DFT (r2SCAN) predicts that CoGe2 (Pnnm) (same cell size and shape as IrGe2) has a density of states within about 0.2 eV of the Fermi level of 0.360 states/eV per atom and a largest spin moment on one atom of 0.924 μB.
DFT (PBEsol) gives TaW3Mo3Al (R3) (on the lattice of TaNb3Mo3Al) a phonon-limited resistivity at 300 K of 57.2 μΩ cm.
DFT (r2SCAN) predicts that AgIn2PS2 (I-4m2) has a formation energy of -0.50 eV per atom.
Experiment gives unstrained ZnO (P63mc) a volume of 11.90 Å³/atom (293 K, diffraction). DFT (r2SCAN) gives ZnO (P3m1) ((0001) plane strained biaxially by +2.4%) a volume of 12.1 Å³ per atom.